Calculations on perovskite terbium chromite with r²SCAN (remark: 4f moments left out) yield a maximum local magnetic moment of 2.34 μB, a spontaneous magnetization of 0.00 T and a magnetic energy difference ΔE = E<sub>other</sub> − E<sub>FM</sub> (lowest-energy other order) of -36 meV per magnetic atom. In experiments on it, the ordered moment is 8.6 μB (for Tb, 1.5 K).
With r2SCAN+U, we obtain for alpha-manganese orthogermanate a shear modulus of 47 GPa and a Young's modulus of elasticity of 124 GPa.
With HSE, we obtain for rutile manganese dioxide a Heyd–Scuseria–Ernzerhof (HSE06) bulk modulus B of 263 GPa, a modulus of rigidity from HSE06 of 142 GPa and a HSE06 Young's modulus of 360 GPa. In experiments on it, the bulk modulus is 260 GPa (pyrolusite, isothermal).
Calculations on Ca<sub>3</sub>RhBi<sub>3</sub> (space group Immm, no. 71) with r²SCAN (remark: the magnetic order is undecided) yield a net magnetic moment μ of 0.08 μB per atom.
Calculations on Ta<sub>13</sub>Ir<sub>12</sub>Cu<sub>2</sub> (space group I4/mmm, no. 139) with r²SCAN (remark: with spin-orbit coupling) yield a ΔE vs. competing phases of 44 meV per atom.
With r²SCAN, we obtain for Y3IrO6 (space group R-3) a net magnetic moment μ of 0.00 μB per atom.
Calculations on In2GeS5 (space group C2/m) with r²SCAN yield a volumetric mass density of 4.15 g/cm^3, a ΔE vs. competing phases of 22 meV per atom and a crystal binding energy relative to isolated atoms of 3.54 eV per atom.
Calculations on Sr<sub>3</sub>Au<sub>2</sub>O<sub>4</sub> (space group P4/nmm, no. 129) with r²SCAN yield a volumetric mass density of 6.76 g/cm^3, a ΔE vs. competing phases of 294 meV per atom and a crystal binding energy relative to isolated atoms of 4.43 eV per atom.
With r2SCAN+rVV10, we obtain for InBrF2 (space group Cmcm) a shear modulus of 12 GPa and a Young's modulus of elasticity of 32 GPa.
With r²SCAN, we obtain for ilmenite-type lithium metaarsenate (space group R-3, no. 148) an E<sub>f</sub> of -1.72 eV per atom.
With r2SCAN+U, we obtain for Cu<sub>2</sub>AlCrO<sub>4</sub> (space group P-3m1, no. 164) a bulk elastic modulus of 176 GPa.
Calculations on BaTiO (space group P4/nmm, no. 129) with r²SCAN yield an E<sub>f</sub> of -1.81 eV per atom.
Calculations on NbVCo (space group Imma, no. 74) with GGA-PBEsol yield a net magnetic moment μ of 0.00 μB per atom.
Calculations on CuNiHfO<sub>4</sub> (space group P2/c, no. 13) with r2SCAN+U yield a net magnetic moment μ of 0.03 μB per atom.
With r²SCAN, we obtain for MnBe<sub>2</sub> (space group P6<sub>3</sub>/mmc, no. 194) a shear modulus of 154 GPa and a Young's modulus of elasticity of 309 GPa.
With r2SCAN+U, we obtain for BaRuF5 (space group P212121) a volumetric mass density of 5.52 g/cm^3 and a ΔE vs. competing phases of -17 meV per atom.
Calculations on the Y<sub>3</sub>BO<sub>3</sub>N<sub>2</sub>(011) surface (space group Pmmm, no. 47) with r²SCAN (remark: may be polar) yield a surface energy σ of 1.25 J m⁻².
Calculations on Co3Ni (space group Pm-3m) with PBEsol+DMFT at 600 K with a fixed double counting yield a smaller of the magnetic-ion shares of the valence and conduction band edge states in DMFT, taken as 0 when no gap exists or a wide band sets it of 0.00 %.
Calculations on Mn<sub>5</sub>OsIrGa (space group Pmm2, no. 25) with r²SCAN yield a volumetric mass density of 10.88 g/cm^3, a ΔE vs. competing phases of 2 meV per atom, a crystal binding energy relative to isolated atoms of 4.55 eV per atom and a D(E<sub>F</sub>) of 0.40 per eV per atom.
Calculations on YCoIn<sub>2</sub> (space group C2/m, no. 12) with r²SCAN yield an E<sub>f</sub> of -0.38 eV per atom.
Calculations on CaVO<sub>2</sub> (space group Fd-3m, no. 227) with HSE yield a theoretical smallest direct band-gap energy E<sub>g</sub>,dir of 2.73 eV.
Calculations on NiRh2Sb3 (space group P63/mmc) with r2SCAN+rVV10 yield a volume of 18.3 A^3/atom.
With r2SCAN+U+rVV10, we obtain for VF<sub>4</sub> (vanadium tetrafluoride) (space group I4/mmm, no. 139) a maximum local magnetic moment of 0.76 μB, a spontaneous magnetization of 0.00 T and a magnetic energy difference ΔE = E<sub>other</sub> − E<sub>FM</sub> (lowest-energy other order) of -31 meV per magnetic atom.
Calculations on bixbyite titanium(III) oxide (space group Ia-3, no. 206) with r2SCAN+U yield a shear modulus of 65 GPa and a Young's modulus of elasticity of 175 GPa. As measured, Ti2O3 (α-Al2O3 type, R-3c) has a shear modulus of 93.92 GPa (300 K, Hill average of single-crystal constants, ultrasonic pulse).
With r²SCAN, we obtain for CuNiO<sub>3</sub> (space group Cmmm, no. 65) an E<sub>f</sub> of -0.83 eV per atom.
With r²SCAN, we obtain for the Mn<sub>4</sub>Ge(001) surface (space group C2/m, no. 12) a surface energy σ of 1.29 J m⁻².
With r2SCAN+rVV10, we obtain for AlPO<sub>4</sub> (aluminium phosphate) (space group P-4n2, no. 118) a volume of 15.9 A^3/atom. Measurements on AlPO4 (P3221) find a volume of 12.88 Å³/atom (298 K, diffraction).
Calculations on Sr<sub>5</sub>CoP<sub>4</sub> (space group Cmmm, no. 65) with r²SCAN yield a maximum local magnetic moment of 1.56 μB, a spontaneous magnetization of 0.00 T and a magnetic energy difference ΔE = E<sub>other</sub> − E<sub>FM</sub> (lowest-energy other order) of -146.9 meV per magnetic atom.
With r²SCAN, we obtain for Fe<sub>6</sub>InSn (space group P-6m2, no. 187) an E<sub>f</sub> of 0.07 eV per atom.
With HSE, we obtain for ZnO (space group Cmmm) a theoretical band-gap energy of 2.08 eV. When ZnO (phase not stated) is measured, the band gap is 3.25 eV (nominal ZnOx contact layer).
With r²SCAN, we obtain for ZrTa<sub>2</sub>Zn (space group P4/mmm, no. 123) a volumetric mass density of 11.82 g/cm^3, a ΔE vs. competing phases of 125 meV per atom, a crystal binding energy relative to isolated atoms of 5.81 eV per atom and a D(E<sub>F</sub>) of 0.90 per eV per atom.
Calculations on AgGaSnO<sub>2</sub> (space group I2<sub>1</sub>2<sub>1</sub>2<sub>1</sub>, no. 24) with r2SCAN+rVV10 yield an E<sub>f</sub> of -0.93 eV per atom.